With DFT-PBEsol, we obtain for Bi2GeO5 (space group Cmc21) a modulus of rigidity (G) of 43 GPa and a modulus of elasticity in tension of 108 GPa.
Calculations on AgCu3O2 (space group Cmce) with r2SCAN+U yield a modulus of rigidity (G) of 4 GPa and a modulus of elasticity in tension of 13 GPa.
Calculations on Al7Ca3Ga4 (space group C2/m) with DFT-r2SCAN yield a modulus of rigidity (G) of 42 GPa and a modulus of elasticity in tension of 103 GPa.
With DFT-r2SCAN, we obtain for MgOY (space group Cmce) a modulus of rigidity (G) of 22 GPa and a modulus of elasticity in tension of 59 GPa.
With DFT-r2SCAN, we obtain for MgN2SrZn (space group P-3m1) a modulus of rigidity (G) of 82 GPa and a modulus of elasticity in tension of 198 GPa.
Calculations on C2HfNb (space group P63/mmc) with DFT-r2SCAN yield a modulus of rigidity (G) of 190 GPa and a modulus of elasticity in tension of 462 GPa.
With DFT-r2SCAN, we obtain for ZrSi (zirconium monosilicide) (space group I41/amd) a modulus of rigidity (G) of 96 GPa and a modulus of elasticity in tension of 238 GPa.
With r2SCAN+rVV10, we obtain for NaMgAs (space group P4/nmm) a modulus of rigidity (G) of 23 GPa and a modulus of elasticity in tension of 58 GPa.
With DFT-r2SCAN, we obtain for BiCa4LaO12Ta2 (space group P21) a modulus of rigidity (G) of 64 GPa and a modulus of elasticity in tension of 166 GPa.
With r2SCAN+rVV10, we obtain for Nb2O3F3 (space group I213) a modulus of rigidity (G) of 58 GPa and a modulus of elasticity in tension of 141 GPa.
Calculations on BaGe2N5P (space group P212121) with r2SCAN+rVV10 yield a modulus of rigidity (G) of 76 GPa and a modulus of elasticity in tension of 177 GPa.
With DFT-r2SCAN, we obtain for Ba2LaPN4 (space group P21/m) a modulus of rigidity (G) of 30 GPa and a modulus of elasticity in tension of 77 GPa.
With DFT-r2SCAN, we obtain for BAs (boron arsenide) (space group P63mc) a modulus of rigidity (G) of 138 GPa and a modulus of elasticity in tension of 312 GPa. As measured, BAs (cubic, F-43m) has a Young's modulus of 388 GPa (single crystal). As measured, BAs (zinc blende, F-43m) has a shear modulus of 128 GPa (single crystal, from measured elastic constants).
Calculations on AcCaSb2 (space group P63/mmc) with DFT-r2SCAN yield a modulus of rigidity (G) of 24 GPa and a modulus of elasticity in tension of 60 GPa.
Calculations on Ga2SnTc (space group P21/c) with r2SCAN+rVV10 yield a modulus of rigidity (G) of 65 GPa and a modulus of elasticity in tension of 165 GPa.
With DFT-r2SCAN, we obtain for Ti3Ru2O11 (space group C2/c) a modulus of rigidity (G) of 105 GPa and a modulus of elasticity in tension of 266 GPa.
With r2SCAN+rVV10, we obtain for Be8SnTe10 (space group P2221) a modulus of rigidity (G) of 34 GPa and a modulus of elasticity in tension of 83 GPa.
With DFT-PBEsol, we obtain for Hg2Pb2RaTh (space group P-6m2) a modulus of rigidity (G) of 22 GPa and a modulus of elasticity in tension of 57 GPa.
With r2SCAN+rVV10, we obtain for ordered Mg0.5Cd0.5In (space group P4/mmm) a modulus of rigidity (G) of 11 GPa and a modulus of elasticity in tension of 30 GPa.
Calculations on AlB2-type uranium disilicide with DFT-r2SCAN yield a modulus of rigidity (G) of 65 GPa and a modulus of elasticity in tension of 162 GPa.
With r2SCAN+U, we obtain for Mo2O12PdRh3 (space group Cmm2) a modulus of rigidity (G) of 99 GPa and a modulus of elasticity in tension of 263 GPa.
With DFT-r2SCAN, we obtain for NaZnSb (sodium zinc antimonide) (space group Pbca) a modulus of rigidity (G) of 29 GPa and a modulus of elasticity in tension of 71 GPa.
Calculations on GeIrReSi2 (space group Pbcn) with DFT-r2SCAN yield a modulus of rigidity (G) of 123 GPa and a modulus of elasticity in tension of 312 GPa.
Calculations on NTc3 (space group P63/mmc) with DFT-r2SCAN yield a modulus of rigidity (G) of 184 GPa and a modulus of elasticity in tension of 469 GPa.
Calculations on CrVO2ClF (space group I4/m) with r2SCAN+U yield a modulus of rigidity (G) of 34 GPa and a modulus of elasticity in tension of 85 GPa.
Calculations on ZnCo2O4 (zinc cobaltite) (space group P4122) with DFT-r2SCAN yield a modulus of rigidity (G) of 77 GPa and a modulus of elasticity in tension of 205 GPa.
With DFT-r2SCAN, we obtain for CaCo6NaNbSb8Ti3V2 (space group Pm) a modulus of rigidity (G) of 53 GPa and a modulus of elasticity in tension of 132 GPa.
With DFT-r2SCAN, we obtain for CoPd2Cu (space group P-6m2) a modulus of rigidity (G) of 62 GPa and a modulus of elasticity in tension of 166 GPa.
Calculations on CrLiNiO8P2 (space group Pmn21) with r2SCAN+U yield a modulus of rigidity (G) of 81 GPa and a modulus of elasticity in tension of 200 GPa.
Calculations on CeCmO4 (space group I41/amd) with DFT-r2SCAN yield a modulus of rigidity (G) of 68 GPa and a modulus of elasticity in tension of 182 GPa.
Calculations on IrLaRu3Sn6Te6 (space group R-3) with DFT-r2SCAN yield a modulus of rigidity (G) of 57 GPa and a modulus of elasticity in tension of 140 GPa.
Calculations on Mn6Sb2S9 (space group P-31m) with r2SCAN+rVV10 yield a modulus of rigidity (G) of 39 GPa and a modulus of elasticity in tension of 99 GPa.